Calculated properties

Within LDA, a 2D form of 1T-HfSe2 (4-layer-thick film) is found to have a calculated band gap E_g of 0.23 eV. Experiment gives bulk HfSe2 (P-3m1) a band gap of 1.1 eV.
Within PET-OMat-S (machine-learned potential), the (001) surface of HfTiO4 (space group C2/m) (13.0 Å film) is found to have a surface formation energy of 1.15 J m-2.
platinum nickel silicide (PtNi3Si4) (space group Pm) ((010) biaxial strain ε_∥ = -1.2%, ordered-cell indexing) was studied in PBE, where its lattice parameter a equals 5.225 angstrom, its unit-cell edge length b equals 3.474 angstrom and its unit-cell edge length c equals 5.696 angstrom.
Within PBE, Pt2GeSi(100) surface (space group Pmma) (film thickness 5.0 Å) is found to have a work function φ of 4.76 eV.
Within PBEsol, a (001)-oriented surface of palladium silicide (PdSi) (space group P213) (film thickness 9.8 Å) is found to have an electronic DOS in a window of about ±0.2 eV centered on the Fermi energy of 0.379 states/eV per atom.
A (11-20)-oriented surface of indium gallium arsenide (In2GaAs3) (space group P3m1) (film thickness 4.3 Å) was studied in r2SCAN+D3(BJ), where its calculated band gap E_g equals 1.81 eV.
Within HSE06@PBE, a sheet of Mo2S3Se (space group Cm) (1 layer) (remark: doubtful) is found to have an EA of 3.85 eV.
tin platinum sulfide (SnPtS4) (space group P2/m) was studied in LDA (remark: doubtful: it includes the strain energy of another functional's geometry), where its E_f equals -0.55 eV per atom.
Within PBE+D3(BJ), a 2D form of VSn2SSe5 (space group Cm) (1L) is found to have a cleaving energy of 0.40 J m-2.
Within PBEsol, the Fe-Co-Pd compound FeCo4Pd (space group Cm) is found to have a mean bond length at the Co site for 12-fold coordination of 2.515 angstrom and a mean bond length at the Pd site for 12-fold coordination of 2.553 angstrom.
Within rev-vdW-DF2, a 2D form of SnGeSe2 (space group P21/m) (2-layer-thick film) is found to have an EA of 4.21 eV.
Within PBEsol, a neutral Te vacancy (next to 5 Pb and 1 Sn) in SnPbTe2 (space group P4/nmm) (32-atom cell) is found to have an average outward displacement of the defect's nearest neighbors of -0.142 angstrom and a largest displacement of a host atom of 0.556 angstrom.
Within MACE-MPA-0 (machine-learned potential), the (010) surface of MoGeSi (space group Cmmm) (12.1 Å film) is found to have a surface formation energy of 1.70 J m-2.
Within PBE, orthorhombic PdSe2(100) surface (space group Pbca) (film thickness 12.6 Å) is found to have a surface formation energy of 0.22 J m-2.
Within LDA, GaAl2P2As (space group Imm2) is found to have a calculated minimum vertical band gap of 1.513 eV.
Cs4Pb4Br11Cl (space group Pm) was studied in r2SCAN0, where its calculated band gap E_g equals 4.68 eV.
The (100) surface of ZrPtSi2 (space group Pmn21) (6.1 Å film) was studied in PW91 (remark: doubtful: it includes the strain energy of another functional's geometry), where its surface formation energy equals 1.24 J m-2.
Within PBE, the (11-20) surface of InGaZnO4 (space group R3m) (6.7 Å film) is found to have a surface formation energy of 0.93 J m-2.
A (110)-oriented surface of mercury telluride (HgTe) (space group F-43m) (film thickness 9.4 Å) was studied in optB88-vdW, where its valence band maximum below the vacuum level equals 5.19 eV. Experimentally, HgTe (F-43m) has an ionisation energy of 5.5 eV (photoelectric threshold).
Within r2SCAN, neutral Ga_Y in yttrium indium gallium oxide (YIn2GaO6) (space group R3) (supercell size: 40 atoms, reference: pure elements) (remark: doubtful: it includes the strain energy of another functional's geometry) is found to have an E_f of 5.50 eV.
HfZr3CN3 (space group Amm2) was studied in PBEsol, where its electronic DOS in a window of about ±0.4 eV centered on the Fermi energy equals 0.276 states/eV per atom.
Within HSEsol, a (010)-oriented surface of lead cadmium selenide (Pb3Cd2Se5) (space group C2/m) (film thickness 12.0 Å) is found to have an EA of 3.53 eV.
Within PBE, a (100)-oriented surface of rammelsbergite (NiAs2) (film thickness 7.0 Å) (remark: doubtful) is found to have an electronic DOS in a window of about ±0.2 eV centered on the Fermi energy of 0.543 states/eV per atom.
MoSi2-type Hf2Cu (at a (001) biaxial strain of -0.8%) was studied in LDA, where its electronic DOS in a window of about ±0.4 eV centered on the Fermi energy equals 0.589 states/eV per atom.